CuCsSe$_{4}$ [No. 19], neutral v$_{\mathrm{Cu}}$ defect, 48-atom supercell by DFT (PBEsol) → calculated largest energy gap near the Fermi level 0.569 eV, calculated energy gap between occupied and unoccupied states 0.000 eV
Sn$_{5}$S$_{8}$Se$_{2}$ [No. 164] by RS-DDH → calculated largest energy gap near the Fermi level 1.612 eV, calculated energy gap between occupied and unoccupied states 1.612 eV; vs measured: SnS1.6Se0.4 (alloy, P-3m1): band gap = 1.9 eV (300 K, piezoreflectance)
Rb3NaBe2F8 [P-3m1] by B3LYP → calculated largest energy gap near the Fermi level 9.314 eV, calculated energy gap between occupied and unoccupied states 9.314 eV
Al$_{3}$GaPAs$_{3}$ [No. 38], neutral As$_{\mathrm{P}}$ defect, 64-atom supercell by DFT (r2SCAN) → calculated largest energy gap near the Fermi level 1.625 eV, calculated energy gap between occupied and unoccupied states 1.625 eV
Ca$_{4}$SrS$_{5}$ [No. 12] by BLYP → calculated largest energy gap near the Fermi level 2.472 eV, calculated energy gap between occupied and unoccupied states 2.472 eV
SC16 gallium monoarsenide [No. 205], In$_{\mathrm{Ga}}$ defect, substitution level 1/16 by HISS → calculated largest energy gap near the Fermi level 0.297 eV, calculated energy gap between occupied and unoccupied states 0.297 eV; vs measured: undoped GaAs (phase not stated): band gap = 1.42 eV (298 K, direct, intrinsic)
Pb$_{4}$S$_{3}$Se [No. 65] by DD-r²SCANH → calculated largest energy gap near the Fermi level 0.865 eV, calculated energy gap between occupied and unoccupied states 0.865 eV
GaInO$_{3}$ II, Ir$_{\mathrm{Ga}}$ defect, substitution level 1/6 by hybrid DFT (HSE06) (remark: doubtful: the moment doesn't fit the electron count, so bands are partly filled on this k-mesh) → calculated largest energy gap near the Fermi level 0.799 eV, calculated energy gap between occupied and unoccupied states 0.000 eV, total magnetic moment per cell 1 Bohr magnetons, maximum local spin moment 0.718 Bohr magnetons; vs measured: undoped GaInO3 (β-Ga2O3 type, C2/m): band gap = 3.3 eV (approximate)
In5AlSb6 [P3m1], neutral Li interstitial, 36-atom cell by hybrid DFT (HSE06) → calculated largest energy gap near the Fermi level 0.412 eV, calculated energy gap between occupied and unoccupied states 0.000 eV
Al$_{4}$Ga$_{2}$AsSb$_{5}$ [No. 156] by hybrid DFT (HSE06) → calculated largest energy gap near the Fermi level 0.897 eV, calculated energy gap between occupied and unoccupied states 0.897 eV
GaBPSb [P3m1] by TM → calculated largest energy gap near the Fermi level 0.640 eV, calculated energy gap between occupied and unoccupied states 0.640 eV
Sc2I3 [C2/m] by HSE06+D3(BJ) → calculated largest energy gap near the Fermi level 0.881 eV, calculated energy gap between occupied and unoccupied states 0.881 eV
Sb$_{2}$SnSe$_{5}$ [No. 1] by PBEsol+D3 → calculated largest energy gap near the Fermi level 1.178 eV, calculated energy gap between occupied and unoccupied states 1.178 eV
AlYCO [No. 166] by DFT (PBEsol) → calculated largest energy gap near the Fermi level 0.534 eV, calculated energy gap between occupied and unoccupied states 0.534 eV
Ge$_{15}$SbSi$_{32}$ [No. 156] by r²SCAN+SOC → calculated largest energy gap near the Fermi level 0.366 eV, calculated energy gap between occupied and unoccupied states 0.000 eV
Ir$_{3}$Na$_{3}$Cs$_{6}$O$_{2}$Cl$_{16}$ [No. 1], near pair by LC-ωPBE → calculated largest energy gap near the Fermi level 7.703 eV, calculated energy gap between occupied and unoccupied states 7.703 eV, total magnetic moment per cell 2 Bohr magnetons, maximum local spin moment 0.700 Bohr magnetons
SrMgS2O8 [R-3], neutral O interstitial, 48-atom cell by DFT (PBEsol) → calculated largest energy gap near the Fermi level 4.939 eV, calculated energy gap between occupied and unoccupied states 4.939 eV
MnSr$_{2}$Te$_{2}$F$_{2}$ [No. 115], Bi$_{\mathrm{Mn}}$ defect, substitution level 1/4 by DFT (PBEsol) → calculated largest energy gap near the Fermi level 0.464 eV, calculated energy gap between occupied and unoccupied states 0.000 eV
Sn$_{2}$Ti$_{2}$ZrS$_{10}$ [No. 156] by HSE06+D3(BJ) → calculated largest energy gap near the Fermi level 1.225 eV, calculated energy gap between occupied and unoccupied states 1.225 eV
Ga$_{2}$In$_{4}$As$_{5}$Sb [No. 3], Al$_{\mathrm{In}}$ defect, substitution level 1/8 by hybrid DFT (HSE06) → calculated largest energy gap near the Fermi level 0.590 eV, calculated energy gap between occupied and unoccupied states 0.590 eV
LiH$_{2}$SeI [No. 51], neutral v$_{\mathrm{I}}$ defect, 40-atom supercell by DFT (LDA) → calculated largest energy gap near the Fermi level 1.630 eV, calculated energy gap between occupied and unoccupied states 0.342 eV
AlIn$_{3}$O$_{6}$ [No. 187], neutral v$_{\mathrm{O}}$ defect (next to 3 Al), 30-atom supercell by DFT (LDA) → calculated largest energy gap near the Fermi level 0.946 eV, calculated energy gap between occupied and unoccupied states 0.000 eV
AgNaF$_{4}$ [No. 69], Mg$_{\mathrm{Na}}$ defect, substitution level 1/4 by hybrid DFT (HSE06) → calculated largest energy gap near the Fermi level 3.244 eV, calculated energy gap between occupied and unoccupied states 0.000 eV, total magnetic moment per cell 1 Bohr magnetons, maximum local spin moment 0.325 Bohr magnetons
BiAg$_{2}$O$_{3}$ [No. 34], Br$_{\mathrm{O}}$ defect (site 1 of 3), substitution level 1/12 by GW (G0W0 from r²SCAN) → calculated largest energy gap near the Fermi level 0.719 eV, calculated energy gap between occupied and unoccupied states 0.702 eV; vs measured: BiAg2O3 (Pnn2): optical gap = 1.25 eV (roughly, at an unstated temperature, by spectroscopic ellipsometry, on a polycrystal)
Al$_{3}$In$_{4}$Sb$_{7}$ [No. 44], Hg$_{\mathrm{In}}$ defect (site 2 of 2), substitution level 1/8 by DFT (r2SCAN) → calculated largest energy gap near the Fermi level 0.461 eV, calculated energy gap between occupied and unoccupied states 0.000 eV
Li4BaAs2 [R-3m], Te substituting for As, 1 in 14 by N12 → calculated largest energy gap near the Fermi level 0.473 eV, calculated energy gap between occupied and unoccupied states 0.000 eV
ε-InSe [P-6m2], Ag substituting for Se (site 1 of 2), 1 in 16 by hybrid DFT (HSE06) (remark: doubtful) → calculated largest energy gap near the Fermi level 0.784 eV, total magnetic moment per cell 0.500 Bohr magnetons, maximum local spin moment 0.041 Bohr magnetons; vs measured: undoped InSe (P-6m2): band gap = 1.31 eV (4 K, near-band-edge photoluminescence peak)
InNaP [No. 12] by hybrid DFT (HSE06) → calculated largest energy gap near the Fermi level 0.985 eV, calculated energy gap between occupied and unoccupied states 0.985 eV
SnHf$_{3}$S$_{8}$ [No. 10], Nb$_{\mathrm{Hf}}$ defect (site 1 of 2), substitution level 1/6 by r²SCANh (remark: doubtful: the moment doesn't fit the electron count, so bands are partly filled on this k-mesh) → calculated largest energy gap near the Fermi level 0.352 eV, calculated energy gap between occupied and unoccupied states 0.000 eV, total magnetic moment per cell 0.750 Bohr magnetons, maximum local spin moment 0.362 Bohr magnetons
TaTlFr$_{2}$O$_{4}$ [No. 44] by r²SCAN+D3(BJ)-ATM → calculated largest energy gap near the Fermi level 4.031 eV, calculated energy gap between occupied and unoccupied states 4.031 eV
CoCs$_{3}$Cl$_{5}$ [No. 140], neutral Li$_{\mathrm{i}}$ defect, 36-atom supercell by DFT (r2SCAN) → calculated largest energy gap near the Fermi level 1.106 eV, calculated energy gap between occupied and unoccupied states 0.000 eV
ramsdellite titanium(IV) oxide [No. 62] by revM06 → calculated largest energy gap near the Fermi level 6.263 eV, calculated energy gap between occupied and unoccupied states 6.263 eV; vs measured: TiO2 (phase not stated): band gap = 3.0 eV (bulk)